Simulation summary

[TASK] chalcopyrite CuGaTe2 (I-42d), +2% uniaxial strain along [100]: computed lowest direct band-gap energy E_dir = 1.046 eV [experimental value: unstrained CuGaTe2 (chalcopyrite, I-42d): band gap = 1.23 eV]
[WC] La2LuAlO6 (P2_1/c, #14): computed lowest direct band-gap energy E_dir = 4.244 eV
[HSE12] Mg2AsH (R-3m, #166): computed lowest direct band-gap energy E_dir = 3.258 eV
[mBEEF] ordered Cs0.75Rb1.25S (Pm, #6): computed lowest direct band-gap energy E_dir = 2.672 eV
[DFT (PBEsol)] Sc2GaAl2N5 (R3m, #160), lattice parameters set to Sc2InAl2N5 values: computed lowest direct band-gap energy E_dir = 1.555 eV
[HSE06 hybrid DFT] GaSi2HS (P3m1, #156): computed lowest direct band-gap energy E_dir = 1.967 eV
[HSE06 hybrid DFT] alpha-SnS (Pnma), -1.5% biaxial strain in the (001) plane: computed lowest direct band-gap energy E_dir = 1.618 eV [experimental value: unstrained SnS (orthorhombic puckered-layer (Pmcn), Pnma): smallest direct gap = 1.28 eV (300 K, polarized reflection/transmission)]
[HISS+SOC] InAl3AsSb3 (Amm2, #38): computed lowest direct band-gap energy E_dir = 1.082 eV
[HSE06 hybrid DFT] MgCdSi2As4 (I-4, #82), -1.2% [110] uniaxial strain: computed lowest direct band-gap energy E_dir = 1.947 eV
[DFT (PBEsol)] Zn4SSe2Te (P3m1): computed lowest direct band-gap energy E_dir = 0.347 eV
[DD-PBE0] YCuOSe (P4/nmm, #129), pressure: 7.5 GPa: computed lowest direct band-gap energy E_dir = 2.660 eV [experimental value: YCuOSe (tetragonal, P4/nmm) at ambient pressure: optical gap = 2.58 eV (powder, direct, diffuse reflection)]
[HSE06 hybrid DFT] B7P2As3Sb2 (R3m, #160), ε_biax = +3.6% in the (11-20) plane, all other strains zero: computed lowest direct band-gap energy E_dir = 1.714 eV, energy relative to the unstrained structure = 39.26 meV/atom, mean in-plane stress (negative in compression) = 11.38 GPa
[M11] Pb2MgSSe2 (Imm2), +1.5% uniaxial strain along [100]: computed lowest direct band-gap energy E_dir = 6.006 eV
[DSH] KSbS2 (C2/c, #15): computed lowest direct band-gap energy E_dir = 2.830 eV [experimental value: band gap = 1.67 eV (polycrystal, 300 K, database entry flagged as not calculated)]
[HISS+SOC] Cu2CdTiS2Se2 (C2): computed lowest direct band-gap energy E_dir = 2.224 eV, hole effective mass (harmonic mean over directions) = 0.801 m_0
[HSE06 hybrid DFT] Pb4CdSnTe6 (P-3m1): computed lowest direct band-gap energy E_dir = 0.979 eV